Q: What does r²SCAN give for Ge substituting for C in Mg2Rh6C [Fm-3m] (1 in 4)?
A: The substitution energy is 1.6 eV.

Task: estimate the PBEsol result for the V(Ti)^{0} defect in tetragonal TiMnRh2 [P4/mmm, No. 123] (32-atom host supercell).
Answer: density of states within about 0.4 eV of the Fermi level 0.571 states/eV per atom, spin polarisation near the Fermi level 37.73 %, net spin moment of the cell 37.11 μB and largest spin moment on one atom 3.827 μB

Task: estimate the WC result for the Au(Ru) defect in tetragonal TiRuAl5 [P4/mmm, No. 123] (1 out of 4).
Answer: density of states within about 0.4 eV of the Fermi level 0.438 states/eV per atom

Experiment gives GeSe (Pnma) a band gap of 1.0 eV (single crystal, optical absorption).
Q: What does rVV10 give for alpha-GeSe [Pnma, No. 62]?
A: The calculated widest gap near the Fermi level is 0.842 eV and the calculated gap between filled and empty levels is 0.842 eV.